Calculated properties

compound & symmetry & case & functional & remark & result & lab value \\
\hline
tetragonal ordered Cu3Sn0.5Ge0.5 & P4/mmm, no. 123 & - & HSE06 hybrid DFT & - & lowest Γ-point phonon frequency excluding acoustic modes (imaginary reported as negative) 86.76 cm^-1 & - \\
tetragonal NiTa2O6 & P-42_1m, no. 113 & - & rMGGAC & - & largest local magnetic moment (spin contribution) 1.734 μ_B & NiTa2O6 (tri-rutile, P42/mnm): ordered moment = 1.93 μB (for Ni, 2 K, neutron powder diffraction) \\
Sc3FeIn & Pm-3m & on the lattice of La3FeIn & r2SCAN meta-GGA & - & electronic density of states near the Fermi level (within about 0.2 eV) 0.719 states/eV per atom; largest local magnetic moment (spin contribution) 1.964 μ_B & - \\
YbMnIn5 & P4/mmm & - & HSE06 hybrid DFT & 4f levels left out & calculated band gap 0.00 eV & - \\
HfNi2Al5 & I4/mmm & - & BLYP & - & average volume per atom 15.2 Å³/atom & - \\
tetragonal MgTaAu6 & P4/mmm, no. 123 & - & HSE06 hybrid DFT & - & average volume per atom 17.6 Å³/atom & - \\
tetragonal FeIr9Cu2 & P4/mmm, no. 123 & - & PET-OMat-S (machine-learned potential) & - & average volume per atom 13.9 Å³/atom & - \\
Ag4PbGeSe2Te4 & Cm & - & PET-MAD-S 1.6 (machine-learned potential) & - & Voigt–Reuss–Hill shear modulus 9.19 GPa; modulus of elasticity (Hill average) 25.42 GPa; VRH Poisson's ratio 0.382; longitudinal wave speed c_L in a polycrystal 2.725 km/s; transverse wave speed c_T in a polycrystalline solid 1.190 km/s; Debye temperature from elastic constants 129.6 K & - \\